{"formula": "rock-salt YSb", "observed": "formation enthalpy = -50 kcal/mol, or -1.08 eV/atom (NaCl type)", "xc": "DFT-PBEsol", "formation energy [eV per atom]": -1.2}
{"formula": "Ba₄Sr₂Y₃Sb₃O₁₈", "sg": "No. 1", "xc": "hybrid DFT (HSE06)", "calculated band gap [eV]": 5.7}
{"formula": "GdNi7O12", "sg": "Im-3", "case": "(110) surface", "xc": "DFT (r2SCAN)", "surface energy [J/m²]": 1.8}
{"formula": "Mg₃Al₂Se₆", "sg": "No. 166", "xc": "derived from diffusion Monte Carlo on cohesion (with LDA's fixed nodes) and from the RPA on formation and cohesion (on r²SCAN's orbitals)", "shortfall of the RPA's cohesive energy [eV per atom]": 0.23}
{"formula": "Al₃Si₂P₃", "sg": "No. 160", "xc": "DFT (r2SCAN)", "volume [Å³ per atom]": 21}
{"formula": "Ca2BiMnO6", "sg": "P-1", "xc": "hybrid DFT (HSE06)", "calculated least direct gap [eV]": 2.05, "density [g/cm³]": 5.93, "energy above competing phases [meV/atom]": 62}
{"formula": "Mg₃Se₂S", "sg": "No. 9", "xc": "DFT (r2SCAN)", "density [g/cm³]": 2.91, "energy above competing phases [meV/atom]": 18, "cohesive energy [eV/atom]": 3.71}
{"formula": "Ca₃FeO₆", "sg": "No. 148", "xc": "DFT (r2SCAN)", "formation energy [eV per atom]": -2.3}
{"formula": "VO₂(B)", "sg": "No. 12", "observed": "volume = 11.42 Å³/atom (diffraction)", "xc": "r²SCANh", "volume [Å³ per atom]": 11}
{"formula": "Co₄Ga₃Ge", "sg": "No. 146", "xc": "DFT (r2SCAN)", "volume [Å³ per atom]": 12}
{"formula": "KCdGeAs₂", "sg": "No. 2", "xc": "DD-RSH-CAM with spin-orbit coupling", "calculated band gap [eV]": 1.5}
{"formula": "SiAs₄Te₈", "sg": "No. 216", "xc": "HSE06, with r²SCAN's spin-orbit correction", "calculated band gap in the cell [eV]": 0.57}
{"formula": "Ba₃Al₃N₅", "sg": "No. 2", "xc": "DFT (r2SCAN)", "bulk modulus [GPa]": 102}
{"formula": "LaCo2GeN", "sg": "Cmcm", "xc": "r²SCAN+DMFT at 600 K with a fixed double counting", "magnetic ions' share of the states at the poorer edge of the gap by DMFT, taken as 0 if there is no gap or a wide band sets it [%]": 0.00}
{"formula": "Dy3FeSi2", "sg": "Pnma", "xc": "DFT (r2SCAN)", "shear modulus [GPa]": 42, "Young's modulus [GPa]": 106}
{"formula": "SrMg₂H₆", "sg": "No. 123", "xc": "DFT (r2SCAN)", "volume [Å³ per atom]": 13}
{"formula": "Tl₂S₃(0 1 0) surface", "sg": "No. 36", "xc": "r²SCAN+rVV10", "ionization energy [eV]": 4.2}
{"formula": "Rb₂Ge₂Se₅", "sg": "No. 15", "xc": "hybrid DFT (HSE06)", "calculated band gap [eV]": 2.6}
{"formula": "ScCdIn2", "sg": "P4/mmm", "xc": "the RPA on the bulk modulus (on r²SCAN's orbitals)", "bulk modulus by the RPA [GPa]": 72.4}
{"formula": "Ca₂NiOsO₆", "sg": "No. 14", "xc": "DFT (r2SCAN)", "volume [Å³ per atom]": 11}
{"formula": "Nd₂MgZnAs₂O₂", "sg": "No. 115", "xc": "r²SCAN+rVV10", "bulk modulus [GPa]": 78}
{"formula": "Y2SiS", "sg": "R-3m", "xc": "TASK", "calculated band gap [eV]": 0.0}
{"formula": "Cu2Cr3SbS8", "sg": "R-3m", "xc": "DFT (r2SCAN)", "volume [Å³ per atom]": 18}
{"formula": "BaSrF₄", "sg": "No. 141", "xc": "DFT (r2SCAN)", "volume [Å³ per atom]": 18}